Computed values

Within r²SCAN, a neutral Ru vacancy (V_{Ru}) (site 3 of 3) in Ru₇IrSi₈ (Fmmm, orthorhombic) (32-atom supercell) is found to have a mean outward relaxation of the nearest neighbours around the defect of -0.129 angstrom and a maximum change in position of a host atom of 0.172 angstrom.

A neutral H vacancy in AgF2H (R-3m) (32-atom cell, from the pure elements) was studied in SevenNet-0 (machine-learned potential), where its E_f equals 1.98 eV.

Within BEEF-vdW, Lu3NiGa2Ge3 (P-62m) (remark: doubtful: it includes the strain energy of another functional's geometry) is found to have a ΔEf of -0.50 eV atom⁻¹.

W substituting for Mn in PtMn (P4/mmm) (1 in 16) was studied in PBEsol+DMFT (remark: not the ground state), where its largest local d moment surviving at long times in the paramagnet equals 3.872 Bohr magnetons and its max. d-shell μ_inst equals 3.982 Bohr magnetons.

Within r2SCAN+rVV10, a neutral K vacancy in KCu2TaSe4 (Pm) (32-atom cell, from the pure elements) is found to have an E_f of 3.40 eV.

Within DFT-LDA, neutral antisite S on the Se sublattice (S_{Se}) in CaAl₂S₂Se₂ (Cccm, orthorhombic) (56-atom supercell) is found to have a calculated largest eigenvalue gap in the neighborhood of the Fermi level of 3.045 eV and a calculated HOMO-LUMO gap of 3.045 eV.

Within GGA-PBEsol, a (110) slab of VN (I4₁md, tetragonal) (7.5 Å thick layer) (remark: doubtful: the gap is so narrow that the bands may be crossed or inverted) is found to have a calculated minimum direct band gap of 0.094 eV.

Within WC, MgZn₃S₂Se₂ (Pm, monoclinic) is found to have an electron band mass of 0.16 m_e.

Within WC, the (010) surface of ScNbO4 (C2/c) (15.7 Å film) (remark: doubtful: it includes the strain energy of another functional's geometry) is found to have a surface energy of 1.25 J m-2.

Within r²SCAN, a neutral C vacancy (V_{C}) (site 3 of 3) in HfTi₄C₅ (R3̄m, rhombohedral) (40-atom supercell) is found to have a mean outward relaxation of the nearest neighbours around the defect of 0.089 angstrom and a maximum change in position of a host atom of 0.090 angstrom.

Within r²SCAN, a (010) slab of Cs₂PdS₂ (Immm, orthorhombic) (7.4 Å thick layer) is found to have a valence band maximum below the vacuum level of 3.55 eV.

The (11-20) surface of CaSnO3 (R-3) (11.0 Å film) was studied in r2SCAN+rVV10, where its valence band maximum below the vacuum level equals 6.57 eV. When CaSnO3 (Pnma) is measured, the ionisation energy is 8.207 eV (film, 17 nm, in situ UPS).

Zr₂ZnSi (Amm2, orthorhombic) was studied in r²SCAN, where its volume per atom equals 18.4 A^3/atom.

Within HSE, a neutral Se vacancy (V_{Se}) in CuAlSe₂ (P4₂/m, tetragonal) (32-atom simulation cell, with respect to the elemental phases) (remark: doubtful: it includes the strain energy of another functional's geometry) is found to have an E_f of 2.65 eV.

BaCaCdAsBi (Cmc2₁, orthorhombic) was studied in r²SCAN, where its electron band mass equals 0.12 m_e.

Ta2Re4W (C2/m) was studied in r2SCAN+SOC (remark: doubtful: it includes the strain energy of another functional's geometry), where its E_mix (ref. Ta₂W₅ and Ta₂Re₅, both C2/m) equals -38.82 meV per atom.

Co₄CuSe₈ (F4̄3m, cubic) was studied in MACE-MPA-0 (machine-learned potential), where its incompressibility equals 61 GPa.

Pd₃Cu₂Au₃ (Amm2, orthorhombic) was studied in r²SCAN, where its DOS near EF (about ±0.4 eV) equals 0.472 states/eV per atom.

Within HSE06+D3(BJ), Te substituting for I in NbSe2IBr (P-1) (1 in 6) is found to have a calculated HOMO-LUMO gap of 0.781 eV, a net spin magnetization integrated over the cell of 1 Bohr magnetons and a max. atomic spin moment ms of 0.455 Bohr magnetons.

Within GGA-PBEsol, a 2D slab of MnPt₃O₈ is found to have a CBM depth below vacuum of 6.07 eV.

A (100) slab of LuPb₂ (I4/mmm, tetragonal) (5.8 Å thick layer) was studied in GGA-PBEsol, where its DOS near EF (about ±0.2 eV) equals 1.101 states/eV per atom.

Within HISS+SOC, a (100) slab of alpha-Na₂UO₄ (11.4 Å thick layer) is found to have a valence band maximum below the vacuum level of 7.22 eV.

A 2D slab of Sb₄STe₅ was studied in HSE, where its calculated largest eigenvalue gap in the neighborhood of the Fermi level equals 0.872 eV and its calculated HOMO-LUMO gap equals 0.872 eV.

Within GGA-PBEsol, a (112̄0) slab of BaLaPd₂Ga₂ (P3̄m1, trigonal) (6.8 Å thick layer) is found to have a DOS near EF (about ±0.2 eV) of 0.719 states/eV per atom.